Computed values

1. HfZrNb2N4 (space group P-6m2): PET-MAD-S 1.6 (machine-learned potential) softest optical mode frequency at q = 0 (negative if unstable) 102.8 1/cm
2. HfTi2C3 (space group P-3m1): DFT (PBEsol) softest optical mode frequency at q = 0 (negative if unstable) 167.7 1/cm, ab-plane electron-phonon resistivity at 300 K 14.50 μΩ-cm, 300 K lattice-scattering resistivity along c 12.94 μΩ-cm, electron-phonon coupling strength λ 0.206, electron mean free path at 300 K 20.27 nm
3. Cu (space group Fm-3m), at 4.5 GPa: PW91 mean density of states in a window of roughly ±0.2 eV centred on E_F 0.297 states/eV per atom, mean Fermi velocity ⟨v_F⟩ 11.06 10⁵ m/s, direction-averaged ω_p 9.066 eV, direction-averaged ρλ 6.652 10⁻¹⁶ Ω m² [observed: Cu (Fm-3m) at ambient pressure: plasma energy 9.3 eV (optical constants)]
4. ScPb3Se4 (space group Pm-3m): DFT (PBEsol) calculated energy band gap 0.00 eV
5. half-Heusler HfNiSi: vdW-DF-cx bulk elastic modulus 165 GPa
6. rocksalt TaC, +0.8% isotropic strain within the (001) plane: DFT (PBEsol) electron-phonon resistivity at 300 K 16.3 μΩ-cm [observed: unstrained TaC (NaCl type, Fm-3m): resistivity 30 μΩ cm]
7. rutile GeO2 (space group P4_2/mnm): DFT (PBEsol) ρ 6.144 g/cm³, average nearest-neighbor distance 1.885 angstrom, a-axis lattice constant 4.426 angstrom, unit-cell parameter c 2.887 angstrom, average nearest-neighbor distance at the 6-coordinate Ge site 1.896 angstrom [observed: density 6.239 g/cm³ (α, tetragonal, 293 K), a = 4.396 Å (298 K, X-ray powder diffraction)]
8. oldhamite (CaS), at 2 gigapascals: DFT (r2SCAN) conduction-band effective mass 0.40 mₑ
9. YAlN2 (space group P3m1), +1% isotropic strain within the (0001) plane: DFT (PBEsol) elastic tensor component C33 187.1 GPa, elastic tensor component C44 42.15 GPa, energy difference ΔE with respect to the unstrained lattice 1.399 meV/atom, ⟨σ_∥⟩ (tension positive) 1.598 GPa, ν_VRH 0.353, polycrystalline longitudinal elastic wave velocity v_l 6.763 km s⁻¹
10. WTaN2 (space group P3m1): DFT (r2SCAN) volume 12.4 Å³/atom
11. zinc-blende AlP (space group F-43m), -1.6% biaxial strain in the (110) plane: r2SCAN+D3(BJ) volume 19.9 Å³/atom
12. chalcopyrite ZnSnAs2: DFT (PBEsol) (remark: without LO-TO splitting) top zone-centre optical mode 239 1/cm
13. Mg3Sb2 (space group C2/m): PET-OMAD-S (machine-learned potential) bulk elastic modulus 45 GPa [observed: Mg3Sb2 (trigonal CaAl2Si2-type, P-3m1): bulk modulus 38 GPa (300 K, equation of state fit to powder XRD)]
14. KVF3 (space group Pm-3m), fixed KMgF3 cell: DFT (PBEsol) (remark: without LO-TO splitting) top zone-centre optical mode 583 1/cm
15. HfNiGe (space group F-43m): vdW-DF-cx formation energy from the elements -0.76 eV atom⁻¹
16. GaAlN2 (space group R3m), +1.6% isotropic strain within the (0001) plane: GW (G0W0 from PBE) calculated smallest valence-to-conduction band gap at the same k-point 3.844 eV
17. wurtzite ZnO (space group P63mc), at 8 GPa: DFT (PBEsol) volume 11.2 Å³/atom [observed: ZnO (P63mc) at ambient pressure: volume 11.90 Å³/atom (298 K, diffraction)]
18. RuIr (space group P-3m1): DFT (PBEsol) ab-plane electron-phonon resistivity at 300 K 7.656 μΩ-cm, 300 K lattice-scattering resistivity along c 9.257 μΩ-cm, electron-phonon coupling strength λ 0.415, electron mean free path at 300 K 7.249 nm
19. AlB2N3 (space group I-4m2), -1.6% isotropic strain within the (001) plane: revPBE conduction-band effective mass 0.44 mₑ
20. hexagonal La2O2S (space group P-3m1), +2.4% biaxial strain in the (0001) plane, other dimensions held: DFT (PBEsol) calculated smallest valence-to-conduction band gap at the same k-point 3.150 eV
21. wurtzite BN, at 6 gigapascals: non-SCC DFTB (tight binding) calculated energy band gap 8.98 eV [observed: BN (phase not stated) at ambient pressure: band gap 6.4 eV (300 K, indirect)]
22. InAl2N3 (space group P3m1): LDA (VWN) calculated smallest valence-to-conduction band gap at the same k-point 1.217 eV
23. wurtzite SiC, biaxially strained by +4.5% in the (10-10) plane, cell otherwise fixed: DFT (PBEsol) average nearest-neighbor distance 1.912 angstrom, shortest center-to-vertex distance in the Si coordination polyhedron 1.912 angstrom, longest Si bond length in the first coordination shell 1.976 angstrom
24. AlB2-type YB2, -0.75% isotropic strain within the (10-10) plane: DFT (PBEsol) mean density of states in a window of roughly ±0.2 eV centred on E_F 0.327 states/eV per atom, mean Fermi velocity ⟨v_F⟩ 5.992 10⁵ m/s, direction-averaged ω_p 5.274 eV, direction-averaged ρλ 11.19 10⁻¹⁶ Ω m², energy difference ΔE with respect to the unstrained lattice 1.774 meV/atom, ⟨σ_∥⟩ (tension positive) -3.311 GPa
25. WRuGe2 (space group Fm-3m): PET-MAD-S 1.6 (machine-learned potential) volume 14.3 Å³/atom
26. TaWMoP3 (space group P3m1): DFT (PBEsol) volume 14.6 Å³/atom
27. ZrO2 (space group P42/nmc), +2% uniaxial strain along [110]: DFT (LDA) energy difference ΔE with respect to the unstrained lattice 6.096 meV/atom, uniaxial tensile stress (negative in compression) 8.979 GPa
28. TlScSe2 (space group I4/mcm): DFT (PBEsol) softest optical mode frequency at q = 0 (negative if unstable) 16.72 1/cm
29. GaBP2 (space group P3m1): DFT (r2SCAN) elastic tensor component C13 36.50 GPa, elastic tensor component C33 320.8 GPa, elastic tensor component C44 67.97 GPa, ν_VRH 0.196, Vickers hardness H_V from an empirical formula 12.72 GPa, polycrystalline longitudinal elastic wave velocity v_l 7.711 km s⁻¹
30. InAg2Sb (space group P-6m2): optB88-vdW volume 24.6 Å³/atom
31. B3 AlSb, at 6 gigapascals: hybrid DFT (HSE06) calculated smallest valence-to-conduction band gap at the same k-point 3.080 eV [observed: AlSb (F-43m) at ambient pressure: smallest direct gap 2.3 eV]
32. Ti2CuAl (space group P4/mmm): DFT (r2SCAN) volume 15.0 Å³/atom